First-principles data

With CHGNet 0.3.0 (machine-learned potential), we obtain for W2Mo (#63) ((001)-plane biaxial strain: +2.4%) a volume per atom of 16.3 A^3/atom.
Experimentally, InTe (Fm-3m) at ambient pressure has a volume of 29.22 Å³/atom (diffraction). With rSCAN, we obtain for InTe (Fm-3m) (at 1.5 GPa) a volume per atom of 29.3 A^3/atom.
Experimentally, C8H8Br4 (P21/c) at ambient pressure has a volume of 13.40 Å³/atom (173 K, diffraction). Calculations on C8H8Br4 (#14) (under an applied pressure of 2 GPa) with HSE06+D3(BJ) yield a volume per atom of 11.6 A^3/atom.
Calculations on Mn5CoNi (#160) with DFT (r2SCAN) yield a volume per atom of 10.4 A^3/atom.
Calculations on BaAlO3 (#221) with DFT (PBEsol) yield a volume per atom of 11.9 A^3/atom.
With DFT (r2SCAN), we obtain for TiSnS4 (#115) a volume per atom of 21.8 A^3/atom.
Calculations on W2GaC (P63/mmc) with hybrid DFT (HSE06) yield a volume per atom of 13.2 A^3/atom.
With r2SCAN+SOC, we obtain for Hf3Ta3In2 (#107) a volume per atom of 20.2 A^3/atom.
With DFT (r2SCAN), we obtain for TaAg8 (#139) (under an applied pressure of 8 GPa) a volume per atom of 16.5 A^3/atom.
Calculations on ordered Mg0.8Zn0.2Se0.2Te0.8 (#119) with DFT (r2SCAN) yield a volume per atom of 31.1 A^3/atom.
Calculations on Ga2NSb (P3m1) with DFT (PBEsol) yield a volume per atom of 18.6 A^3/atom.
Calculations on Fe3Mn2 (#139) with DFT (PBEsol) yield a volume per atom of 10.7 A^3/atom.
Calculations on NiCu5 (#65) (under an applied pressure of 5 GPa) with EAM (force field) yield a volume per atom of 11.3 A^3/atom.
When AgBiSe2 (R-3m) is measured, the volume is 24.77 Å³/atom (diffraction). With DFT (PBEsol), we obtain for silver bismuth selenide (#160) a volume per atom of 29.7 A^3/atom.
Calculations on Ti3TaSn2 (P-3m1) with DFT (r2SCAN) yield a volume per atom of 18.2 A^3/atom.
With DFT (LDA), we obtain for TaPd2Cu (#139) a volume per atom of 13.9 A^3/atom.
With HSE06+D3(BJ), we obtain for Sb2S2Se (#166) a volume per atom of 23.7 A^3/atom.
With DFT (PBEsol), we obtain for NbNiSi (#74) a volume per atom of 12.8 A^3/atom.
Measurements on MnGa2Se4 (I-4) find a volume of 24.76 Å³/atom (diffraction). With DFT (PBEsol), we obtain for manganese gallium selenide (#82) a volume per atom of 24.2 A^3/atom.
Calculations on CdMoIr2 (P4/mmm) with TM yield a volume per atom of 15.5 A^3/atom.
Calculations on ordered Sn0.4Si0.2Ge0.4 (#160) ((0001)-plane biaxial strain: -2.4%) with SevenNet-0 (machine-learned potential) yield a volume per atom of 27.2 A^3/atom.
With DFT (r2SCAN), we obtain for vanadium digermanide (#139) a volume per atom of 14.5 A^3/atom.
Calculations on Na5AuCl4 (#12) with hybrid DFT (HSE06) yield a volume per atom of 23.7 A^3/atom.
Measurements on ScF3 (Pm-3m) find a volume of 16.15 Å³/atom (300 K, diffraction). Calculations on ScF3 (P63/mmc) with hybrid DFT (HSE06) yield a volume per atom of 10.0 A^3/atom.